DFT results

- triclinic C₆H₁₀Cl₄N₄Pt [P-1], pressure: 1 GPa: HISS mean electron effective mass 2.37 m_e
- tetragonal Zn₃FeHf₄ [P4/mmm], ↑↓↑↓ spin stacking of (100) planes: r2SCAN meta-GGA density of states within about 0.4 eV of the Fermi level 0.539 states/eV per atom, largest spin moment on one atom 1.366 μB, energy relative to the ferromagnetic start 135.3 meV per Fe atom
- wurtzite HgS: PET-OMat-S (machine-learned potential) volume 27.0 Å³/atom; vs experiment: HgS (F-43m): volume = 25.05 Å³/atom (diffraction)
- Cs4PtO4 [C2/m]: SevenNet-0 (machine-learned potential) formation energy -1.09 eV/atom
- tetragonal Ni₉Mn₂Hf [P4/mmm], under uniaxial strain of +1.5% in the [100] direction, other dimensions fixed: r2SCAN meta-GGA mean distance to the nearest neighbour 2.515 Å, shortest distance from Hf to its first shell of neighbours 2.573 Å, longest distance from Hf to its first shell of neighbours 2.635 Å
- trigonal ordered Cd₀.₆₂₅Hg₀.₃₇₅S [P3m1], P3m1-type order, 25% pairs of dissimilar atoms: DFT (PBEsol) volume 25.0 Å³/atom
- tetragonal Al₂Cu₄NbTi [P4/mmm], +2% equibiaxial strain in (001): WC density of states within about 0.4 eV of the Fermi level 0.611 states/eV per atom, spin polarisation near the Fermi level 2.69 %, largest spin moment on one atom 0.532 μB
- orthorhombic Ni₁₄PtFe [Amm2]: r2SCAN meta-GGA volume 11.0 Å³/atom
- tetragonal MnN [I4/mmm], +1% equibiaxial strain in (100): DFT (PBEsol) density of states within about 0.4 eV of the Fermi level 0.521 states/eV per atom, largest spin moment on one atom 2.818 μB, energy relative to the unstrained cell 2.377 meV/atom, mean in-plane stress, positive in tension 4.527 GPa; vs experiment: unstrained MnN (θ, tetragonally distorted rocksalt, I4/mmm): ordered moment = 3.3 μB (for Mn, 298 K, neutron powder diffraction)
- trigonal BiZnBaH [P3m1], at the lattice parameters of SrZnBiH: HSEsol calculated band gap 1.35 eV
- tetragonal CoMnCaBaO₅ [I4/mmm]: MACE-MPA-0 (machine-learned potential) volume 13.1 Å³/atom
- orthorhombic AgC₄As₃ [Ima2]: r²SCAN+D3(BJ) density of states within about 0.4 eV of the Fermi level 0.244 states/eV per atom
- orthorhombic Al₆CuNi₃Pt₂ [Amm2]: PBEsol+SOC density of states within about 0.4 eV of the Fermi level 0.339 states/eV per atom
- Mo2Co3Si [P63/mmc]: r2SCAN meta-GGA calculated band gap 0.00 eV
- Hf3InP [Cmcm], +2.4% uniaxial strain along [010]: r2SCAN meta-GGA density of states within about 0.2 eV of the Fermi level 0.653 states/eV per atom
- ZnBr3 [C2], on the lattice of CdBr3: DFT-LDA (remark: doubtful) mean electron effective mass 1.61 m_e